{"formula": "Co4MoNi2W", "sg": "#65", "case": "+2.4% biaxial strain in the (010) plane, other dimensions held", "xc": "r2SCAN+rVV10", "mean density of states in a window of roughly ±0.2 eV centred on EF [states/eV per atom]": 1.139, "strain energy [meV/atom]": 24.26, "average in-plane stress (tensile positive) [GPa]": 13.45}
{"formula": "MoRe2Te6", "sg": "#187", "xc": "r2SCAN+rVV10", "crystallographic density Dx [g/cc]": 8.352, "average nearest-neighbour interatomic distance [angstrom]": 2.702, "lattice parameter a [angstrom]": 3.643, "unit-cell parameter c [angstrom]": 21.35, "mean Re-site bond distance (CN = 6) [angstrom]": 2.682}
{"formula": "CaRuO4", "sg": "I41/a", "xc": "MS1", "remark": "not the ground state", "net magnetic moment μ [μ_B/atom]": 0.3}
{"formula": "Cu2ZrTe3", "sg": "Imm2", "xc": "DFT (PBEsol)", "softest optical mode frequency at q = 0 (negative if unstable) [1/cm]": 10.95}
{"formula": "FeLu4Zn3", "sg": "#123", "case": "on the lattice of Sc4FeZn3", "xc": "HSEsol", "mean density of states in a window of roughly ±0.2 eV centred on EF [states/eV per atom]": 0.515}
{"formula": "NbCo8", "sg": "I4/mmm", "xc": "BEEF-vdW", "calculated E_gap [eV]": 0.0}
{"formula": "B2BaF2O3", "sg": "#157", "case": "on the lattice of PbB2O3F2", "xc": "HSE06 hybrid DFT", "calculated E_gap [eV]": 9.7}
{"formula": "C4H5IN2O", "sg": "#2", "case": "-1.5% biaxial strain in the (010) plane", "xc": "r2SCAN+D3(BJ)", "volume [Å³/atom]": 12, "experiment": "unstrained C4H5IN2O (P-1): volume = 12.42 Å³/atom (296 K, diffraction)"}